Benchmark for Na6TlSb4 (C2/c)

Volume. Calculations give 28.63 Å³/atom with r2SCAN+rVV10. Measurements give 28.59 Å³/atom (diffraction).